compound; space group; case; theory; remark; result; experimental value
orthorhombic InAlPAs; #25; uniaxial [001] strain of -0.5%; PBEsol; -; "longest distance from As to its first shell of neighbours 2.599 Å; mean transverse strain 0.173 %"; -
trigonal HfZrSiO6; #156; -; vdW-DF-cx; -; electron effective mass 1.51 m_e; -
orthorhombic YNbO4; #65; -; PBE; -; "transverse speed of sound in a polycrystal 3.880 km/s; elastic Debye temperature 542.5 K"; -
monoclinic In2Ga3AlN6; #8; (100) biaxial strain, ε∥ = +1.5%, ε⊥ = 0; PBEsol; -; theoretical smallest direct gap 0.561 eV; -
trigonal Mo2SSe2Te; #156; -; WC; -; electron effective mass 0.69 m_e; -
perovskite SmMnO3; -; -; PBE+U; -; formation energy -3.0 eV/atom; -
orthorhombic WTiO4; #65; uniaxial [001] strain of +1%; PW91; -; density of states within about 0.2 eV of the Fermi level 0.608 states/eV per atom; -
orthorhombic Ba2CaMn3O6; #69; -; PBE+U; -; "lattice constant a 9.065 Å; lattice constant b 11.93 Å; lattice constant c 14.62 Å"; -
tetragonal LiScCoH5; #129; -3% (001) biaxial strain; PBE; without LO-TO splitting; highest zone-center phonon 1854 cm-1; -
rhombohedral RuNi; #166; (0001) biaxial strain, ε∥ = +3%, ε⊥ = 0; r²SCAN; -; "density of states within about 0.2 eV of the Fermi level 1.300 states/eV per atom; mean Fermi velocity 3.856 10⁵ m/s; energy relative to the unstrained cell 42.00 meV/atom; mean in-plane stress, positive in tension 17.27 GPa"; -
cattierite (CoS2); -; -; PBE; -; volume 14 Å³/atom; volume = 14.16 Å³/atom (295 K, diffraction)
In6GaSbAs6; R3m; at 1 GPa; PBE0; -; theoretical band gap 0.7 eV; -
Zr3HfO8; Amm2; -; PBE; -; "lattice constant a 3.615 Å; lattice constant b 7.226 Å; lattice constant c 10.54 Å; density 7.001 g/cm³; mean distance to the nearest neighbour 2.074 Å; shortest distance from Zr to its first shell of neighbours 2.077 Å"; -
cristobalite-type BAsO4; I-4; -; PBEsol; -; volume 12 Å³/atom; volume = 11.26 Å³/atom (diffraction)
tetragonal Ni9Pt2Pd; #123; -; revTPSS; doubtful: it includes the strain energy of another functional's geometry; formation energy 0.0 eV/atom; -
trigonal In2AlSb3; #156; -; revPBE+D3(BJ); -; "shear modulus (Hill average) 22.85 GPa; Young's modulus (Hill average) 59.11 GPa; elastic constant C11 82.61 GPa; elastic constant C12 32.45 GPa; elastic constant C13 27.53 GPa"; -